crystal; space group; system; functional; result; measured
Y2SeI2; P-3m1; -; r²SCAN+rVV10; "plasma frequency anisotropy ωp,mid/ωp,max along the principal axes 1; solar absorption efficiency of a flat surface 55 %; T_vis (daylight, 200 nm thick film) 0.00 %; Q_LSP (−ε′/ε″) at 555 nm 0.00; optical reflectivity at a wavelength of 555 nm 24 %; difference in reflectivity between polarization directions at a wavelength of 555 nm 27 points"; -
GdMoO4; C2/c; -; r²SCAN+U; "max. atomic moment 6.87 μB; net magnetization 0.00 T; E(lowest non-FM order) − E(FM) -0.7 meV per magnetic atom"; -
Cs4GaAlSb4; Pnma; -; r²SCAN; "ρ_calc 4.23 g/cm3; formation energy ΔEcp relative to the most competing phases 6 meV atom⁻¹; cohesive energy per atom 2.51 eV atom⁻¹"; -
alpha-perfluoromethane; -; (20-3) facet; r²SCAN+rVV10; specific surface energy 0.10 J m-2; -
Tc5Si3; P4/mmm; -; r²SCAN; magnetic moment 0.00 Bohr magnetons per atom; -
Sb3Te2; R-3m; -; r²SCAN; "r.m.s. velocity on the Fermi surface 7.58 10⁵ m/s; ωp (E ∥ a) 5.35 eV; plasma frequency for light polarized along b 5.35 eV; c-axis plasma energy ħω_p 4.83 eV"; -
Pb4HfTiO8; P-4b2; -; HSE; ΔEf -2.07 eV atom⁻¹; -
post-perovskite calcium iridate; -; (130) facet; r²SCAN; work function Φ 3.76 eV; -
LuHfN2; R-3m; -; r²SCAN; "r2SCAN electron-phonon resistivity at 300 K in the lowest-resistivity direction 11.20 μΩ cm; resistivity ratio of the least conductive to the most conductive direction at the r2SCAN level 1.08; phonon-limited resistivity at 77 K from the Ziman formula (r2SCAN) 1.11 μΩ cm; r2SCAN relative temperature coefficient of the electron-phonon resistivity, d(ln ρ)/dT, at 300 K 0.454 % per K; Drude relaxation time at 300 K (r2SCAN) 9.3 fs; Drude plasma frequency calculated with r2SCAN 6.71 eV"; -
AgGaAl; P3m1; spin-orbit: if heavy; isotropic Eliashberg theory in r²SCAN; isotropic Migdal–Eliashberg critical temperature 1.0 K; -
K3Na3CaMn12Ga4As12Te4; P-3m1; -; r²SCAN; calculated VBM–CBM gap 0.17 eV; -
rocksalt rubidium fluoride; Fm-3m; -; r²SCAN; magnetic moment 0.00 Bohr magnetons per atom; -
wolframite-type magnesium wolframate; P2/c; -; HSE; calculated VBM–CBM gap 4.87 eV; optical gap = 4.17 eV (at an unstated temperature, by ultraviolet–visible spectroscopy, on a sample made by solid-state reaction)
AlSnPO6; P312; -; r²SCAN; magnetic moment 0.00 Bohr magnetons per atom; -
K2Nd3Te2Se2S; R3m; -; r²SCAN+rVV10; bulk modulus B 42 GPa; -
SrAlSn; P3m1; -; r²SCAN; "Allen-Dynes logarithmic average frequency ωln calculated with the r2SCAN functional 7.8 meV; λL (clean limit, r2SCAN) 105 nm; coherence length ξ of the defect-free superconductor calculated with the r2SCAN functional 280 nm; Fermi-surface variation of the superconducting energy gap Δ calculated with r2SCAN 103 %; twice the first moment of the Eliashberg function α²F(ω) in r2SCAN 91 meV²"; -